Calculated properties

crystal & space group & case & functional & calculated direct band gap [eV] & experiment \\
\hline
strontium plumbate & Cmcm & - & PBE0@PBE & 2.683 & SrPbO3 (Pnma): band gap 1.76 eV (optical) \\
scandium indium nitride ScInN₂ & P3m1 & P = 5 GPa & HSEsol & 2.586 & - \\
In₂Ga₃P₃As₂ & Cm & -0.75% (100) biaxial strain & DFT (LDA) & 0.322 & - \\
B₂Al₅As₅Sb₂ & R3m & - & DFT-PBEsol & 0.805 & - \\
wurtzite CdS & P63mc & - & DFT-PBEsol & 1.270 & band gap 2.42 eV (wurtzite, at Γ) \\
lead tin sulfide Pb₂SnS₄ & Ama2 & - & PBE0@PBE & 3.239 & - \\
NaAgB2H8 & P3m1 & - & r2SCANh & 4.580 & - \\
InGa3O6 & R3 & -0.8% biaxial strain in the (0001) plane & PBEsol+D3(BJ) & 2.271 & In0.5Ga1.5O3 (alloy, monoclinic beta-Ga2O3 type (dominant), C2/m): band gap 4.55 eV (film) \\
barium strontium zirconium oxide BaSrZr₂O₆ & P4/mmm & P = 3 GPa & HSE06@PBE & 5.465 & - \\
K2Sn2Se5 & C2/c & at 3 GPa & HSE06@PBE & 1.681 & - \\
tantalum niobium oxide TaNbO₅ & Pm & - & hybrid DFT (HSE06) & 3.786 & - \\
titanium dioxide & P6₂22 & -4.5% (11-20) biaxial strain & hybrid DFT (HSE06) & 5.314 & unstrained TiO2 (anatase, I41/amd): smallest direct gap 3.5 eV \\
Pb₂SiN₂Cl₂ & C2/m & P = 2 GPa & rVV10 & 2.164 & - \\
AlB₅N₆ & P-6m2 & - & HSEsol & 3.999 & - \\
open-framework Si (Si24) & Cmcm & -1.5% biaxial strain in the (001) plane & hybrid DFT (HSE06) & 1.121 & unstrained Si (Cmcm): smallest direct gap 1.39 eV (powder, optical absorption edge) \\
NaHHf₂O₅ & Cm & - & HSEsol & 4.333 & - \\